Simulation summary

## monoclinic Zn3Sn2Se2Te3 (C2/m, monoclinic)
PBEsol results
calculated density: 6.683 g/cc
mean NN distance: 2.691 angstrom
lattice constant a: 13.54 angstrom
b: 4.117 angstrom
lattice constant c: 10.19 angstrom
conventional unit-cell parameter β: 121.5 deg

## orthorhombic PtSe2 (Pnnm, orthorhombic)
optB88-vdW results
volume per atom: 21.6 Å³/atom
experiment: PtSe2 (P-3m1): volume 20.18 Å³/atom (diffraction)

## hexagonal SnSe (P-6m2, hexagonal)
PET-OMat-S (machine-learned potential) results
volume per atom: 28.2 Å³/atom
experiment: SnSe (Fm-3m): volume 27.27 Å³/atom (diffraction)

## orthorhombic Ru2IrCo3Ni2 (Pmmm, orthorhombic), ε_biax = -0.75% in the (001) plane
LDA results
total magnetic moment per atom: 0.58 μ_B/atom

## trigonal In3Al3P4As2 (P3m1, trigonal)
AM05 results
hole effective mass mh* harmonically averaged over directions: 0.247 m0

## rhombohedral Y6WO12 (R-3, rhombohedral), +1% [0001] uniaxial strain
TASK results
remark: doubtful
hole effective mass mh* harmonically averaged over directions: 2.229 m0

## trigonal HfNbSnS6 (P-31m, trigonal)
SCAN+rVV10 results
remark: doubtful: it includes the strain energy of another functional's geometry
configurational energy (P312 ordering taken as zero): 10.39 meV atom⁻¹

## tetragonal LiAsO2 (P4/nmm, tetragonal)
TPSS results
remark: doubtful: it includes the strain energy of another functional's geometry
formation energy per atom: -1.34 eV atom⁻¹

## orthorhombic Sn2Si2CGe3 (Cmm2, orthorhombic), +1.5% [001]/[010] shear strain
PBEsol results
mean density of states in a window of roughly ±0.2 eV centred on EF: 0.207 states/eV per atom
energy difference ΔE with respect to the unstrained lattice: 0.633 meV atom⁻¹
shear component of the stress tensor: 0.626 GPa

## monoclinic ZrSn2S4Se2 (Cm, monoclinic), +0.8% [010] uniaxial strain
PET-OMat-S+D3(BJ) (machine-learned potential) results
energy difference ΔE with respect to the unstrained lattice: 0.438 meV atom⁻¹
uniaxial stress (+ tensile, − compressive): 0.765 GPa

## monoclinic Ti2PtS6 (C2/m, monoclinic), at 6 GPa
r2SCAN+rVV10 results
remark: doubtful: the gap is so narrow that the bands may be crossed or inverted
calculated electronic band gap: 0.10 eV

## triclinic C10H12O8 (P-1, triclinic), at 1 GPa
HSE06+BSE results
binding energy of the lowest Q = 0 exciton: 2.478 eV
lowest bright exciton energy: 3.009 eV

## K3Mg2F7 (I4/mmm)
DD-RSH-CAM results
calculated minimum direct energy gap: 13.72 eV
median optical transition energy: 25.51 eV

## orthorhombic In3GaP2As2 (Cmm2, orthorhombic)
HSE06 results
formation energy per atom: -0.36 eV atom⁻¹

## rhombohedral Cd4SnSe5 (R-3m, rhombohedral)
MACE-MPA-0 (machine-learned potential) results
volume per atom: 24.4 Å³/atom

## trigonal Ga7AlTe8 (P3m1, trigonal)
r2SCAN+D3(BJ) results
volume per atom: 30.5 Å³/atom

## rhombohedral Mn3GaVSe8 (R3m, rhombohedral), ε_biax = +0.5% in the (0001) plane
PBEsol results
remark: doubtful
mean density of states in a window of roughly ±0.4 eV centred on EF: 0.481 states/eV per atom
electron spin polarization in an energy window around EF: -24.59 %
largest single-site spin moment (m_max): 2.251 μ_B
energy difference ΔE with respect to the unstrained lattice: 0.463 meV atom⁻¹
avg. in-plane stress (+ = tension): 0.575 GPa

## orthorhombic Ti3Pd4Si4 (Immm, orthorhombic)
r2SCAN+SOC results
remark: doubtful: the average over energy may be far from the value at the Fermi level itself, and can even change the other way
mean density of states in a window of roughly ±0.4 eV centred on EF: 0.524 states/eV per atom

## TiMo2S8 (C2/m), on the lattice of ZrMo2S8
HSE06 results
calculated electronic band gap: 0.00 eV

## orthorhombic Sr3MnN3 (Cmcm, orthorhombic)
r2SCAN results
lattice constant a: 8.714 angstrom
b: 10.69 angstrom
lattice constant c: 5.407 angstrom
calculated density: 4.746 g/cc
mean NN distance: 2.115 angstrom

## triclinic CaAg2PbSSe3 (P1, triclinic)
r2SCAN results
mean density of states in a window of roughly ±0.2 eV centred on EF: 0.451 states/eV per atom

## Na2PtC6N6 (P-31m)
SCAN results
remark: doubtful
hole effective mass mh* harmonically averaged over directions: 3.244 m0

## cubic RbKZnSe (F-43m, cubic), at the lattice parameters of RbKZnTe
AM05+U results
shear modulus (VRH average): 3.57 GPa
modulus of elasticity (Hill average): 9.30 GPa
elastic stiffness coefficient c11: 16.36 GPa
elastic stiffness coefficient c12: 3.69 GPa
elastic stiffness coefficient c44: 2.38 GPa

## orthorhombic Ag2CdSnSSe3 (Amm2, orthorhombic)
MACE-MPA-0 (machine-learned potential) results
volume per atom: 28.2 Å³/atom

## NbSn2 (Fddd)
PBEsol results
mean density of states in a window of roughly ±0.4 eV centred on EF: 0.526 states/eV per atom

## monoclinic CHN5O3 (Cc, monoclinic), -1.6% [001] uniaxial strain
HSE06+D3 results
longest O bond length in the first coordination shell: 1.218 angstrom

## cubic Mg6BiSbN (F-43m, cubic), (001) plane strained biaxially by +3%, remaining dimensions unchanged
r2SCAN results
mean density of states in a window of roughly ±0.2 eV centred on EF: 0.391 states/eV per atom
energy difference ΔE with respect to the unstrained lattice: 11.48 meV atom⁻¹
avg. in-plane stress (+ = tension): 2.989 GPa

## tetragonal InBAsSb (P4/mmm, tetragonal)
r2SCAN results
θD^el: 279.5 K

## C2H4Sb4 (P21/c), +2% biaxial strain in the (010) plane
OFR2 results
mean density of states in a window of roughly ±0.4 eV centred on EF: 0.157 states/eV per atom

## triclinic C9H5N (P-1, triclinic), ε_biax = -0.75% in the (001) plane
r2SCAN+D3(BJ) results
lattice constant a: 3.733 angstrom
b: 8.711 angstrom
lattice constant c: 10.21 angstrom
calculated density: 1.312 g/cc
mean NN distance: 1.147 angstrom
minimum first-shell distance around H: 1.080 angstrom

## cubic CaIn5O8 (F-43m, cubic)
MACE-MPA-0 (machine-learned potential) results
vL (polycrystal): 5.229 km/s
vt (polycrystal): 2.539 km/s
θD^el: 345.8 K

## monoclinic C10H2I2O2S2 (C2/c, monoclinic)
rVV10 results
hole effective mass mh* harmonically averaged over directions: 1.723 m0
shear modulus (VRH average): 5.16 GPa
modulus of elasticity (Hill average): 13.78 GPa
Poisson's ratio νH in the Hill approximation: 0.334